Simulation summary

PBE+D3(BJ) predicts that LiAlGe (space group I41md) has a volume of 20.1 Å³ per atom. As measured, LiAlGe (F-43m) has a volume of 17.81 Å³/atom (293 K, diffraction).